Simulation summary

PBEsol predicts that SnRuAs2 [R3m] (at 2 gigapascals) has a cell parameter a of 4.016 angstrom, a lattice parameter c of 19.80 angstrom, a mass per unit volume of 6.659 g/cc, a mean distance to the closest neighbouring atom of 2.419 angstrom, a shortest As–neighbor distance in the first coordination shell of 2.344 angstrom and a largest As–ligand distance in the first coordination shell of 2.639 angstrom.
Experiment gives V3Si (Pm-3n) a = 4.725 Å (Cr3Si type) and a density of 5.69 g/cm³ (Cr3Si type). r2SCAN gives A15 V3Si a cell parameter a of 4.678 angstrom, a mass per unit volume of 5.870 g/cc, a mean distance to the closest neighbouring atom of 2.408 angstrom, a shortest Si–neighbor distance in the first coordination shell of 2.615 angstrom and a largest Si–ligand distance in the first coordination shell of 2.615 angstrom.
PBE+D3(BJ) gives PbSiAs2 [R3m] a cell parameter a of 3.878 angstrom, a lattice parameter c of 26.04 angstrom, a mass per unit volume of 5.657 g/cc, a mean distance to the closest neighbouring atom of 2.459 angstrom, a shortest As–neighbor distance in the first coordination shell of 2.317 angstrom and a largest As–ligand distance in the first coordination shell of 2.466 angstrom.
Experiment gives Ni2Si (Pnma) a = 5.009 Å (powder, X-ray diffraction, on the paper's own axes). Experiment gives unstrained Ni2Si (orthorhombic, Pnma) a density of 7.4 g/cm³ (298 K). PBEsol gives delta-Ni2Si (+1% [001] uniaxial strain) a cell parameter a of 4.893 angstrom, a lattice constant b of 3.691 angstrom, a lattice parameter c of 7.078 angstrom, a mass per unit volume of 7.560 g/cc, a mean distance to the closest neighbouring atom of 2.302 angstrom and a shortest Ni–neighbor distance in the first coordination shell of 2.296 angstrom.
PBE predicts that In2GeSiO7 [Cm] (-2.4% (010) biaxial strain) has a cell parameter a of 6.560 angstrom, a lattice constant b of 9.106 angstrom, a lattice parameter c of 4.771 angstrom, a mass per unit volume of 5.281 g/cc, a mean distance to the closest neighbouring atom of 1.771 angstrom and a shortest O–neighbor distance in the first coordination shell of 1.610 angstrom.
PBE gives Ge3Si3N8 [P-6] (at 10 gigapascals) a cell parameter a of 7.758 angstrom, a lattice parameter c of 2.974 angstrom, a mass per unit volume of 4.438 g/cc, a mean distance to the closest neighbouring atom of 1.751 angstrom, a shortest Si–neighbor distance in the first coordination shell of 1.721 angstrom and a largest Si–ligand distance in the first coordination shell of 1.740 angstrom.
PBEsol gives GeSi2O6 [C222] (+1.5% (001) biaxial strain) a cell parameter a of 5.220 angstrom, a lattice constant b of 9.184 angstrom, a lattice parameter c of 5.561 angstrom, a mass per unit volume of 2.800 g/cc, a mean distance to the closest neighbouring atom of 1.634 angstrom and a shortest O–neighbor distance in the first coordination shell of 1.619 angstrom.
PBE predicts that FeCoB [Ima2] has a cell parameter a of 4.212 angstrom, a lattice constant b of 5.051 angstrom, a lattice parameter c of 5.042 angstrom, a mass per unit volume of 7.776 g/cc, a mean distance to the closest neighbouring atom of 2.135 angstrom and a shortest Fe–neighbor distance in the first coordination shell of 2.161 angstrom.
PBEsol predicts that MoFeIr2B2 [Pmn2_1] (+1% (010) biaxial strain) has a cell parameter a of 3.369 angstrom, a lattice constant b of 6.008 angstrom, a lattice parameter c of 6.725 angstrom, a mass per unit volume of 13.61 g/cc, a mean distance to the closest neighbouring atom of 2.249 angstrom and a shortest Ir–neighbor distance in the first coordination shell of 2.141 angstrom.
In the lab, MoN (hexagonal) shows a density of 9.18 g/cm³ (theoretical (full) density). PBEsol gives NiAs-type MoN [P63/mmc] a cell parameter a of 2.828 angstrom, a lattice parameter c of 5.636 angstrom, a mass per unit volume of 9.355 g/cc, a mean distance to the closest neighbouring atom of 2.157 angstrom, a shortest Mo–neighbor distance in the first coordination shell of 2.157 angstrom and a largest Mo–ligand distance in the first coordination shell of 2.157 angstrom.
PBEsol predicts that BaSrRu2O6 [Imm2] has a cell parameter a of 5.567 angstrom, a lattice constant b of 7.875 angstrom, a lattice parameter c of 5.610 angstrom, a mass per unit volume of 7.064 g/cc and a mean distance to the closest neighbouring atom of 2.099 angstrom.
Measurements on VH2 (Fm-3m) find a = 4.24 Å (γ, fcc dihydride) and a density of 4.55 g/cm³. PBE predicts that γ-VH2 [Fm-3m] has a cell parameter a of 4.211 angstrom, a mass per unit volume of 4.712 g/cc and a mean distance to the closest neighbouring atom of 1.823 angstrom.
PBE predicts that MnFe2 [P-3m1] has a cell parameter a of 4.013 angstrom, a lattice parameter c of 2.430 angstrom, a mass per unit volume of 8.165 g/cc, a mean distance to the closest neighbouring atom of 2.430 angstrom, a shortest Mn–neighbor distance in the first coordination shell of 2.430 angstrom and a largest Mn–ligand distance in the first coordination shell of 2.456 angstrom.
PBEsol gives CdZn2O3 [P6_3mc] (+1.6% [0001] uniaxial strain) a cell parameter a of 3.295 angstrom, a lattice parameter c of 16.76 angstrom, a mass per unit volume of 6.136 g/cc, a mean distance to the closest neighbouring atom of 1.995 angstrom, a shortest Zn–neighbor distance in the first coordination shell of 1.942 angstrom and a largest Zn–ligand distance in the first coordination shell of 2.006 angstrom.
Experimentally, KNbO3 (Amm2) has a = 3.971, b = 5.697, c = 5.72 Å (diffraction, on the paper's own axes). Experimentally, unstrained KNbO3 (orthorhombic, Amm2) has a density of 4.617 g/cm³. PBEsol predicts that KNbO3 [Amm2] (+2% (100) biaxial strain) has a cell parameter a of 3.923 angstrom, a lattice constant b of 5.795 angstrom, a lattice parameter c of 5.812 angstrom, a mass per unit volume of 4.524 g/cc, a mean distance to the closest neighbouring atom of 2.062 angstrom and a shortest Nb–neighbor distance in the first coordination shell of 1.868 angstrom.
PBE gives Ba3C [P6_3/mcm] a cell parameter a of 7.782 angstrom, a lattice parameter c of 7.370 angstrom, a mass per unit volume of 3.643 g/cc, a mean distance to the closest neighbouring atom of 2.816 angstrom, a shortest Ba–neighbor distance in the first coordination shell of 2.816 angstrom and a largest Ba–ligand distance in the first coordination shell of 2.816 angstrom.
PBEsol gives Ti2TaNbB8 [Pmmm] (-1.5% (100) biaxial strain) a cell parameter a of 3.075 angstrom, a lattice constant b of 5.217 angstrom, a lattice parameter c of 6.363 angstrom, a mass per unit volume of 7.418 g/cc, a mean distance to the closest neighbouring atom of 1.946 angstrom and a shortest Nb–neighbor distance in the first coordination shell of 2.393 angstrom.
PBEsol predicts that Pb2ZrTiO6 [Pmm2] (+0.75% (010) biaxial strain) has a cell parameter a of 4.037 angstrom, a lattice constant b of 7.891 angstrom, a lattice parameter c of 4.306 angstrom, a mass per unit volume of 7.861 g/cc, a mean distance to the closest neighbouring atom of 2.032 angstrom and a shortest Pb–neighbor distance in the first coordination shell of 2.464 angstrom.
As measured, unstrained SiC (4-layer polytype, P63mc) has a density of 3.21 g/cm³ (ceramic, sintered, mixed 4H/6H, powder with 0.6 wt% O). As measured, unstrained SiC (4H, P63mc) has a = 3.08 Å (may contain about 1 at% Al, X-ray diffraction). LDA predicts that 4H-SiC [P63mc] (+1.5% biaxial strain in the (0001) plane) has a cell parameter a of 3.112 angstrom, a lattice parameter c of 10.01 angstrom, a mass per unit volume of 3.173 g/cc, a mean distance to the closest neighbouring atom of 1.888 angstrom, a shortest C–neighbor distance in the first coordination shell of 1.885 angstrom and a largest C–ligand distance in the first coordination shell of 1.900 angstrom.
PBE predicts that HfZrTi2O8 [C2/m] has a cell parameter a of 9.513 angstrom, a lattice constant b of 6.246 angstrom, a lattice parameter c of 4.756 angstrom, a mass per unit volume of 5.799 g/cc, a mean distance to the closest neighbouring atom of 2.004 angstrom and an angle β between the conventional lattice vectors a and c of 90.54 deg.
PBEsol gives SbSc2BN4 [Cm] (at 5 gigapascals) a cell parameter a of 11.71 angstrom, a lattice constant b of 3.059 angstrom, a lattice parameter c of 5.272 angstrom, a mass per unit volume of 5.068 g/cc, a mean distance to the closest neighbouring atom of 1.825 angstrom and an avg. NN distance at the Sc site (4 neighbors) of 2.161 angstrom.
PBE predicts that Hf2W2C3 [R-3m] (+1% [0001] uniaxial strain) has a cell parameter a of 3.159 angstrom, a lattice parameter c of 31.24 angstrom, a mass per unit volume of 14.03 g/cc, a mean distance to the closest neighbouring atom of 2.198 angstrom, a shortest W–neighbor distance in the first coordination shell of 2.168 angstrom and a largest W–ligand distance in the first coordination shell of 2.263 angstrom.
PBE gives FeCuB [Fdd2] a cell parameter a of 8.175 angstrom, a lattice constant b of 9.407 angstrom and a lattice parameter c of 6.223 angstrom.
PBE+U gives K4Pd3CoF12 [P-1] a cell parameter a of 7.368 angstrom, a lattice constant b of 7.371 angstrom and a lattice parameter c of 7.374 angstrom.
r²SCAN+D3(BJ) predicts that AlB3N4 [C2/m] (at 2 gigapascals) has a cell parameter a of 25.43 angstrom, a lattice constant b of 2.598 angstrom, a lattice parameter c of 4.448 angstrom, a mass per unit volume of 2.615 g/cc, a mean distance to the closest neighbouring atom of 1.491 angstrom and a shortest B–neighbor distance in the first coordination shell of 1.377 angstrom.
PBE predicts that Co2ZrSi2 [I4/mmm] (-2% (110) biaxial strain) has a cell parameter a of 3.729 angstrom, a lattice parameter c of 9.481 angstrom, a mass per unit volume of 6.685 g/cc, a mean distance to the closest neighbouring atom of 2.347 angstrom, a shortest Co–neighbor distance in the first coordination shell of 2.224 angstrom and a largest Co–ligand distance in the first coordination shell of 2.224 angstrom.
PBE predicts that Sn2GeSi [Pmm2] has a cell parameter a of 4.287 angstrom, a lattice constant b of 4.342 angstrom, a lattice parameter c of 6.182 angstrom, a mass per unit volume of 4.880 g/cc, a mean distance to the closest neighbouring atom of 2.586 angstrom and a shortest Si–neighbor distance in the first coordination shell of 2.519 angstrom.
When CaMg2Bi2 (P-3m1) is measured, a = 4.73, c = 7.68 Å (diffraction) and the density is 5.8 g/cm³ (Al2CaSi2 type, direct density measurement). r2SCAN predicts that CaMg2Bi2 [P-3m1] has a cell parameter a of 4.747 angstrom, a lattice parameter c of 7.705 angstrom, a mass per unit volume of 5.595 g/cc, a mean distance to the closest neighbouring atom of 2.996 angstrom, a shortest Ca–neighbor distance in the first coordination shell of 3.318 angstrom and a largest Ca–ligand distance in the first coordination shell of 3.318 angstrom.
r2SCAN predicts that HfTiNb2N4 [P2/m] (+1.5% (001) biaxial strain) has a cell parameter a of 5.434 angstrom, a lattice constant b of 3.151 angstrom, a lattice parameter c of 5.372 angstrom, a mass per unit volume of 8.984 g/cc, a mean distance to the closest neighbouring atom of 2.185 angstrom and a shortest Hf–neighbor distance in the first coordination shell of 2.197 angstrom.
As measured, NiFe (tetrataenite, P4/mmm) has a density of 8.28 g/cm³. PBE predicts that NiFe [R-3m] has a cell parameter a of 2.512 angstrom, a lattice parameter c of 12.40 angstrom, a mass per unit volume of 8.416 g/cc and a mean distance to the closest neighbouring atom of 2.512 angstrom.
LDA predicts that Cd3S2Se [P3m1] has a cell parameter a of 4.121 angstrom, a lattice parameter c of 10.11 angstrom, a mass per unit volume of 5.364 g/cc and a mean distance to the closest neighbouring atom of 2.505 angstrom.
PBE+U predicts that Ba2SbVO6 [I4/mmm] has a cell parameter a of 5.757 angstrom and a lattice parameter c of 8.330 angstrom.